Simulation summary

* orthorhombic HfTiNi2Si2 (space group Amm2, no. 38): BLYP calculated energy gap 0.0 eV
* ScIn2N3 (space group Immm), (010) surface, 11.6 Å film: HSE calculated energy gap 1.6 eV
* tetragonal Ag4CuIn (space group P4/mmm, no. 123): HSE calculated energy gap 0.0 eV
* monoclinic Ti3GaC (space group C2/m, no. 12): HSE calculated energy gap 0.0 eV
* TiMnO4 (space group P2/c), (001) surface, 7.3 Å film: HSE (remark: not the ground state) calculated energy gap 2.1 eV
* monoclinic Ga2AlP3 (space group C2, no. 5): HSE06@PBE calculated energy gap 2.3 eV
* tetragonal Rh2AgGa2 (space group P4/mbm, no. 127), (100) facet, 14.2-Å-thick slab: HSEsol calculated energy gap 0.0 eV
* cubic MnCu2In (space group Fm-3m, no. 225): AM05 calculated energy gap 0.0 eV
* monoclinic La12AgAu2Zn6Al3 (space group C2, no. 5): r²SCAN calculated energy gap 0.0 eV
* rhombohedral LiLuTe2 (space group R-3m, no. 166): HISS+SOC calculated energy gap 1.6 eV
* monoclinic PbCd3SeS3 (space group Cm, no. 8): DD-r²SCANH calculated energy gap 2.5 eV
* monoclinic ZrTiSn2Se8 (space group P2, no. 3): rev-vdW-DF2 calculated energy gap 0.0 eV
* tetragonal RbNa2NiO2 (space group I4/mmm, no. 139), (100) facet, 9.3-Å-thick slab: HSE calculated energy gap 1.6 eV
* hexagonal Y2LuScO6 (space group P-6m2, no. 187), (11-20) facet, 7.2-Å-thick slab: HSEsol+SOC calculated energy gap 4.2 eV
* monoclinic W2AlInO8 (space group Cm, no. 8): SOGGA calculated energy gap 0.9 eV
* monoclinic CaLaAgTe3 (space group P21/m, no. 11), (010) facet, 6.5-Å-thick slab: HSE calculated energy gap 1.3 eV
* YB6 (space group Pm-3m), (110) surface, 5.8 Å film: HISS calculated energy gap 0.0 eV
* monoclinic AgSn2Bi (space group P21/m, no. 11), (100) facet, 7.9-Å-thick slab: HSE calculated energy gap 0.0 eV
* Pd2Ga2Al, (10-10) film, about 11 Å thick (on the ordered crystal's own axes): HSE calculated energy gap 0.0 eV
* orthorhombic CaPbSn2Te2S2 (space group Imma, no. 74): GGA-PBEsol calculated energy gap 0.0 eV
* tetragonal Ta2MoGa (space group P4/mmm, no. 123), (110) facet, 4.7-Å-thick slab: r²SCAN+SOC calculated energy gap 0.0 eV
* Ti2V3C4 (space group C2/m): HSE calculated energy gap 0.0 eV
* rocksalt thulium antimonide: HSEsol calculated energy gap 0.0 eV
* tetragonal CaZrIr2 (space group P4/mmm, no. 123), (110) facet, 11.4-Å-thick slab: HSE03 calculated energy gap 0.0 eV
* monoclinic Ga6Te2Se3S (space group Cm, no. 8), freestanding sheet, 1-layer slab: revTPSS calculated energy gap 1.9 eV
* cubic Cs2GeBr6 (space group Fm-3m, no. 225), (110) facet, 7.5-Å-thick slab: HSE03 calculated energy gap 2.3 eV
* triclinic Ta10CuPd (space group P-1, no. 2): HSE12s calculated energy gap 0.0 eV
* Zr2NbAg (space group P4/mmm), (110) surface, 4.8 Å film: HSE calculated energy gap 0.0 eV
* monoclinic HgZn2SSe2 (space group Cm, no. 8), (010) facet, 8.0-Å-thick slab: HISS calculated energy gap 2.7 eV
* monoclinic SnSSe (space group C2/m, no. 12), freestanding sheet, 2 layers thick: HSEsol calculated energy gap 1.6 eV [lab value: SnSSe (alloy, P-3m1): band gap = 1.59 eV (nanostructure, diffuse reflectance)]
* monoclinic Mg3BeGe4P8 (space group C2, no. 5): DFT-LDA calculated energy gap 0.9 eV
* cubic PdSe2 (palladium diselenide) (space group Pa-3, no. 205), (010) facet, 15.0-Å-thick slab: HSE12 calculated energy gap 0.0 eV [lab value: bulk PdSe2 (layered pentagonal, Pbca): band gap = 0.5 eV (optical transmission and reflection)]